Cd2SnSiAs4 (space group I-42m) / r2SCAN+rVV10 / average phonon frequency 167 cm⁻¹ / θ_D (from mean phonon frequency) 320 K / largest phonon band gap 117 cm⁻¹ / E_ZPE 31.0 meV per atom / constant-volume specific heat capacity at 298 K 0.277 J g⁻¹ K⁻¹
Sr-122 (SrFe₂As₂) (space group I4/mmm, #139) / DFT (r2SCAN) / average phonon frequency 159 cm⁻¹ / θ_D (from mean phonon frequency) 304 K / largest phonon band gap 0 cm⁻¹ / E_ZPE 29.5 meV per atom / constant-volume specific heat capacity at 298 K 0.337 J g⁻¹ K⁻¹; vs expt.: Debye temperature = 245 K (in the distorted spin-density-wave phase, from the low-temperature heat capacity, on a single crystal)